First-principles data

Task: estimate the HISS result for Sb substituting for S (site 1 of 2) in a sheet of ZrS2Br2 (25% Sb) (remark: doubtful).
Answer: ionization energy 6.19 eV

Q: What does GGA-PBEsol give for the (1 1 0) surface of full-Heusler Ni2MnSn (slab thickness = 8.4 Å)?
A: The work function is 4.50 eV.

Task: estimate the PET-OMat-S (machine-learned potential) result for a neutral Cu vacancy (16-fold site) in UCu5 in F-43m (24-atom cell, U-rich).
Answer: formation energy 1.52 eV

Task: estimate the mBEEF result for the (1 0 0) surface of intermetallic TiRh2Al in I4/mmm (slab thickness = 6.2 Å).
Answer: density of states within about 0.2 eV of the Fermi level 0.891 states/eV per atom

Q: What does HSE give for CaPt2GaSi in P4/nmm (remark: doubtful: it includes the strain energy of another functional's geometry)?
A: The formation energy is -1.02 eV per atom.

Q: What does HSE give for Y3GaSe2 (yttrium gallium selenide) in Immm?
A: The theoretical band gap is 0.00 eV.

Task: estimate the r²SCAN result for the (1 0 0) surface of perovskite InCrO3 (slab thickness = 8.0 Å) (remark: not the ground state).
Answer: ionization energy 5.26 eV

Task: estimate the GGA-PBEsol result for the (110) surface of TiTa2NbC4 in P4/mmm (11.0 Å film).
Answer: density of states within about 0.2 eV of the Fermi level 0.404 states/eV per atom

Q: What does HSE give for Pb3ZnSTe3 in Amm2?
A: The lattice constant a is 4.434 Å, the lattice constant b is 11.86 Å, the lattice constant c is 9.879 Å, the density is 7.044 g/cm³, the mean distance to the nearest neighbour is 2.753 Å and the shortest distance between two atoms is 2.690 Å.

Q: What does r2SCAN+rVV10 give for a Cu-on-vanadium substitution (Cu_V) in 211 MAX phase vanadium aluminium carbide (1 of 16 replaced)?
A: The substitution energy is 2.59 eV.

Task: estimate the LDA result for a vanadium-on-Al substitution in cubic aluminum monophosphide (1 of 27 replaced).
Answer: net spin moment of the cell 2 μB and largest spin moment on one atom 2.144 μB

Task: estimate the TPSS result for substitutional rubidium on the potassium site in RuScK₂O₆ in Fm-3m (1 in 8) (remark: doubtful: it includes the strain energy of another functional's geometry).
Answer: substitution energy 0.31 eV

Task: estimate the LDA result for the (1 0 1) surface of HfCuGe2 (hafnium copper germanide) in P4/nmm (slab thickness = 6.9 Å).
Answer: work function 5.08 eV

Experimentally, TiPt3 (Pm-3m) has a work function of 5.02 eV (single crystal, (111) face, ultraviolet photoelectron spectroscopy).
Q: What does r²SCAN give for the (100) surface of TiPt3 in I4/mmm (3.9 Å film)?
A: The work function is 5.07 eV.

Q: What does PET-OMAD-S (machine-learned potential) give for Cd substituting for Ga (site 3 of 3) in Ga3Al5P5As3 in Cm (1 in 6)?
A: The substitution energy is 1.28 eV.

Q: What does GGA-PBEsol give for NaCoF3 (sodium cobalt fluoride) in Pnma (remark: not the ground state)?
A: The formation energy is -2.07 eV per atom.

Q: What does GAM give for Sr4Cu4Si7Ge in Cm (remark: doubtful: it includes the strain energy of another functional's geometry)?
A: The energy of mixing from SrCuSi2 and SrCuGe2 in the Cmcm structure is 3.143 meV/atom.

Q: What does r²SCAN give for Cd substituting for Mn in Heusler Co2MnGa in Fm-3m (1 in 8) (remark: doubtful)?
A: The net spin moment of the cell is 34.61 μB.

Task: estimate the r2SCAN+rVV10 result for a neutral Nb monovacancy (V_Nb) (site 1 of 2) in K3TaNb2O9 (potassium tantalum niobium oxide) in Pm (30-atom cell, chemical potentials of the pure elements).
Answer: formation energy 18.52 eV

Task: estimate the GGA-PBEsol result for a Cu-on-Nb substitution (Cu_Nb) (site 2 of 2) in intermetallic NbIr in Pmma (1 of 12 replaced).
Answer: density of states within about 0.4 eV of the Fermi level 0.776 states/eV per atom

Q: What does LDA give for a Zn-on-Al substitution (Zn_Al) (site 2 of 3) in In2Al3P3As2 in Imm2 (1 of 15 replaced) (remark: doubtful: it includes the strain energy of another functional's geometry)?
A: The substitution energy is 1.36 eV.

Q: What does LDA give for a 2D form of W2Mo3S9Se in Cm (1 layer thick) (remark: doubtful)?
A: The electron affinity is 4.25 eV.

Q: What does HSE give for the (11-20) surface of HgGa4P4Se in R3m (slab thickness = 5.8 Å)?
A: The electron affinity is 4.61 eV.

Q: What does LDA give for a P-on-O substitution (P_O) in Y3O (yttrium oxide) in R-3c (1 of 8 replaced)?
A: The density of states within about 0.4 eV of the Fermi level is 1.131 states/eV per atom.